| compound | symmetry | case | method | remark | result | experimental value |
|---|---|---|---|---|---|---|
| aluminum nitride (AlN) | - | +3% [112̄0] uniaxial strain | GW (G₀W₀@PBE) | - | calculated energy gap 5.56 eV | unstrained AlN (P63mc): band gap = 6.28 eV |
| hexagonal ScTaC₂ | No. 194 | (112̄0) plane strained biaxially by +1% | PET-OMat-S (machine-learned potential) | - | strain energy per atom 3.243 meV per atom; average in-plane stress (tensile positive) 4.330 GPa | - |
| hexagonal Ti₃Mo₃SiGe₂ | No. 189 | - | PET-OMat-S (machine-learned potential) | - | E_form -0.53 eV per atom | - |
| InGaP2 | P3m1 | - | MACE-MPA-0+D3(BJ) (machine-learned potential) | - | lowest optical phonon frequency at Γ (imaginary shown as negative) 46.07 cm-1 | - |
| rhombohedral ordered MgTi₀.₅Hf₀.₅O₃ | No. 146 | - | GW (G₀W₀@PBEsol) | - | calculated energy gap 6.11 eV | - |
| orthorhombic Al₃P₂As | No. 44 | - | LDA | - | volume per atom 20.9 Å3/atom | - |
| Cu3SbSe4 | I-42m | +1% biaxial strain in the (001) plane | PET-OMAD-S (machine-learned potential) | - | strain energy per atom 0.748 meV per atom; average in-plane stress (tensile positive) 0.544 GPa | - |
| cubic CsTe₂O₆ | No. 227 | - | PBE | - | volume per atom 16.4 Å3/atom | volume = 15.27 Å³/atom (233 K, diffraction) |
| rhombohedral ordered In₀.₅Ga₀.₂₅Al₀.₂₅Sb | No. 160 | - | LDA | - | calculated energy gap 0.00 eV | - |
| hexagonal cesium telluride (Cs₂Te) | No. 194 | - | B3LYP | - | calculated energy gap 3.16 eV | Cs2Te (Pnma): band gap = 3.3 eV |
| rhombohedral trinickel diselenide | - | - | PBEsol | - | volume per atom 14.5 Å3/atom | volume = 15.22 Å³/atom (diffraction) |
| NbW3Se8 | P-6m2 | - | rev-vdW-DF2 | - | density of states within about 0.4 eV of the Fermi energy 0.219 states/eV per atom | - |
| In2AlSbAs2 | I-4m2 | -3% biaxial strain in the (001) plane | LDA | - | lowest optical phonon frequency at Γ (imaginary shown as negative) 35.57 cm-1 | - |
| tetragonal Ba₂MnFeO₆ | No. 123 | (001) plane strained biaxially by +2% | PBEsol | - | ε⊥ (normal to the (001) plane) -1.478 % | - |
| CdI2-type hafnium diselenide | - | -1.6% [112̄0] uniaxial strain | PET-MAD-S 1.6+D3(BJ) (machine-learned potential) | without LO-TO splitting | highest-frequency Γ mode without LO–TO splitting 235 cm-1 | - |
| orthorhombic ordered Hf₀.₅Ti₀.₅NbO₄ | No. 35 | -1.5% [001] uniaxial strain | LDA | - | net magnetization 0.00 μB/atom | - |